formula, symmetry, system, expt., functional, remark, highest Γ-point phonon frequency [cm^-1]
CIN, "R3m, #160", P = 3 GPa, "CIN (R3m) at ambient pressure: highest zone-centre phonon 2172 cm⁻¹ (78 K, Raman)", PET-MAD-S 1.6+D3(BJ) (machine-learned potential), without LO-TO splitting, 2160
Ca2PF, "Pmmn, #59", -, -, DFT-PBEsol, without LO-TO splitting, 341
ordered Cd0.5Zn0.5O, "P3m1, #156", -, -, DFT-PBEsol, without LO-TO splitting, 547
Cr7Ge, "Pm-3, #200", +1% equibiaxial strain in (001), -, hybrid DFT (HSE06), without LO-TO splitting, 337
AgGeSiP3, "Cm, #8", -, -, DFT (r2SCAN), without LO-TO splitting, 504
MgNbVO2F8, "Cm, #8", +2.4% axial strain in the [100] direction, -, HSE06+D3(BJ), without LO-TO splitting, 1177
IrSe2, P42/mnm, -, -, rev-vdW-DF2, without LO-TO splitting, 274
half-Heusler TiIrSb, -, P = 2 GPa, -, DFT (r2SCAN), without LO-TO splitting, 235
zincblende magnesium selenide, -, +1.5% equibiaxial strain in (111), -, DFT (r2SCAN), without LO-TO splitting, 268
CsSrI3 (cesium strontium iodide), "Cmcm, #63", -, -, DFT-PBEsol, without LO-TO splitting, 131
SrCaAg4S4, C2/m, on the lattice of BaCaAg4S4, -, DFT (r2SCAN), without LO-TO splitting, 255
NaNiCl3, "R-3, #148", -, -, DFT-PBEsol, without LO-TO splitting, 271
PdPtAuCu2, Cm, at 5 GPa, -, DFT (r2SCAN), without LO-TO splitting, 218
Ca2LaTaO6, "R-3, #148", P = 5 GPa, -, DFT (r2SCAN), without LO-TO splitting, 792
AlB2-type niobium diboride, "P6/mmm, #191", -, -, DFT-PBEsol, without LO-TO splitting, 816
HgSc2Se2Te2, C2, +1.5% biaxial strain in the (001) plane, -, DFT-PBEsol, without LO-TO splitting, 275
Ti2Zr2N3, "C2/m, #12", -, -, DFT-PBEsol, without LO-TO splitting, 583
TaZr2Mn, "Immm, #71", cell parameters taken from TaNb2Mn, -, MACE-MPA-0 (machine-learned potential), without LO-TO splitting, 268
NbIr, P4/mmm, -0.5% uniaxial strain along [100], -, PET-OMAD-S (machine-learned potential), without LO-TO splitting, 207
In2AlGa3P6, P1, -, -, DFT-PBEsol, without LO-TO splitting, 432
ordered RbLiZn0.5Cd0.5Se2, "C222, #21", cell parameters taken from Rb2Li2MgZnSe4, -, DFT-PBEsol, without LO-TO splitting, 372
HfSe, "P6_3/mmc, #194", cell parameters taken from TiSe, -, DFT (r2SCAN), without LO-TO splitting, 263
LaTaAsO, "P4/nmm, #129", cell parameters taken from LaTaPO, -, hybrid DFT (HSE06), without LO-TO splitting, 467
LiPd2Sn, "Fm-3m, #225", cell parameters taken from ZrPd2Sn, -, DFT (r2SCAN), without LO-TO splitting, 268
Ge5S2Se2Te, R3m, -, -, DFT-PBEsol, doubtful: it relaxed to a cell whose proportions differ from the given one's by over 8%; without LO-TO splitting, 248
LaYAg2, "P4/mmm, #123", -, -, DFT-PBEsol, without LO-TO splitting, 139
InGa6N4Sb3, "Cm, #8", -, -, DFT (r2SCAN), without LO-TO splitting, 711
HfNbN2, Pmma, -, -, PET-OMat-S (machine-learned potential), without LO-TO splitting, 631
ZrSb2O6F2, "P-3m1, #164", -, -, rVV10, without LO-TO splitting, 868
CdAl2Te4, P4/nbm, -, -, DFT-PBEsol, without LO-TO splitting, 341
Sr3NF3, "P2_1/m, #11", cell parameters taken from Ba3NF3, -, DFT (r2SCAN), without LO-TO splitting, 394
SrIrZn, "Imma, #74", -, -, DFT-PBEsol, without LO-TO splitting, 196